Computed values

compound & space group & case & measured & method & remark & result \\
\hline
trigonal Al4InBN6 & P3m1, No. 156 & - & - & DFT (PBE) & - & calculated lowest direct bandgap 1.425 eV \\
monoclinic MgZnZr2O6 (magnesium zinc zirconium oxide) & Cm, No. 8 & - & - & r2SCAN meta-GGA & - & crystal density 5.552 g/cm3; ⟨d_NN⟩ 2.046 Å; cell length a 12.84 Å; unit cell dimension b 3.211 Å; c 5.345 Å; β (conventional cell) 92.57 deg \\
tetragonal AlAgSi2N4 & I-4, No. 82 & - & - & PBE+D2 & doubtful: it includes the strain energy of another functional's geometry & ΔH_f -0.86 eV per atom \\
C15 Ni2Hf & Fd-3m, No. 227 & - & - & DFT (PBEsol) & - & ΔH_f -0.50 eV per atom \\
orthorhombic ZrTi3Si8 (zirconium titanium silicide) & Amm2, No. 38 & uniaxial strain ε = +1.5% along [100] & - & r2SCAN meta-GGA & - & longest Si bond length in the first coordination shell 3.175 Å; mean strain normal to the load axis -0.373 % \\
rhombohedral GeSi7 & R3m, No. 160 & ε_biax = -2% in the (0001) plane & - & Tersoff (force field) & - & strain energy per atom 11.01 meV per atom; ⟨σ_∥⟩ (tension positive) -4.423 GPa \\
Cd4Mg3ZnTe8 & I-4m2 & at 1 GPa & - & DFT (PBE) & - & electron effective mass m* 0.11 mₑ \\
tetragonal ScInN2 (scandium indium nitride) & P4/mmm, No. 123 & uniaxial strain ε = -1% along [110] & - & HSEsol & - & calculated electronic band gap 1.65 eV \\
BaSrHfPbO6 & Pmm2 & - & - & DFT (PBE) & - & atomic volume 15.2 A^3/atom \\
rhombohedral ScYB2S6 & R-3, No. 148 & - & - & DFT (PBEsol) & - & electron effective mass m* 0.88 mₑ \\
L12 Ir3Pa & - & ε_biax = -1.2% in the (001) plane & - & WC & - & electronic density of states near the Fermi level (within about 0.2 eV) 0.474 states/eV per atom; mean Fermi velocity ⟨v_F⟩ 6.264 10⁵ m/s \\
monoclinic Al3As2Sb & Cm, No. 8 & using the Ga3As2Sb cell parameters & - & PBE0 & - & calculated electronic band gap 2.05 eV \\
rhombohedral MgCd2ZnSe4 (magnesium cadmium zinc selenide) & R3m, No. 160 & using the MgCd2ZnS4 cell parameters & - & HSE06 hybrid DFT & - & calculated lowest direct bandgap 2.341 eV \\
tetragonal PbTiO3 & P4mm & - & a = 3.903, c = 4.144 Å (tetragonal perovskite, 298 K), density = 7.96 g/cm³ & DFT (PBEsol) & - & cell length a 3.875 Å; crystal density 7.998 g/cm3; ⟨d_NN⟩ 1.999 Å; longest Ti bond length in the first coordination shell 1.968 Å \\
orthorhombic SnSi2O6 & C222, No. 21 & ε_biax = +0.8% in the (001) plane & - & HSE06@PBE & - & calculated electronic band gap 5.16 eV \\
rhombohedral Ga2Se2Te & R3m, No. 160 & - & - & vdW-DF2 & doubtful: it includes the strain energy of another functional's geometry & ΔH_f -0.18 eV per atom \\
Li2ZnTiH8 & P-1 & - & - & DFT (PBE) & - & calculated lowest direct bandgap 1.279 eV \\
cubic VCoSi (vanadium cobalt silicide) & F-43m, No. 216 & - & - & DFT (PBEsol) & - & hole effective mass m_h* harmonically averaged over directions 0.670 mₑ \\
WMoO6 (tungsten molybdenum oxide) & - & 2D slab, both in-plane lattice constants changed by +1.6% & - & DFT (PBEsol) & doubtful & electron effective mass m* 0.70 mₑ \\
orthorhombic VNbO4 (vanadium niobium oxide) & Pmma, No. 51 & - & - & r2SCAN+D3(BJ)-ATM & - & magnetization M 0.27 μB per atom \\
monoclinic SnSiSe4 & C2, No. 5 & - & - & DFT (PBEsol) & - & electron effective mass m* 0.36 mₑ \\
rhombohedral PbSnO3 (lead tin oxide) & R32, No. 155 & - & PbSnO3 (Fd-3m): volume = 15.39 Å³/atom (diffraction) & DFT (PBE) & - & atomic volume 15.3 A^3/atom \\
trirutile VTa2O6 & - & non-spin-polarized & - & DFT (PBEsol) & - & calculated electronic band gap 0.00 eV \\
hexagonal BiNbTe4 (bismuth niobium telluride) & P-6m2, No. 187 & - & - & rev-vdW-DF2 & - & atomic volume 31.4 A^3/atom \\